r2SCAN run on SiO2 (I-4) finished: computed direct band gap = 6.291 eV [lab value: SiO2 (P42/mnm): optical gap 8.75 eV (single crystal, 290 K, optical absorption threshold)]
HSE06@PBE run on GeSiO4 (Cmmm), (010) slab, t_film = 6.1 Å finished: computed direct band gap = 4.397 eV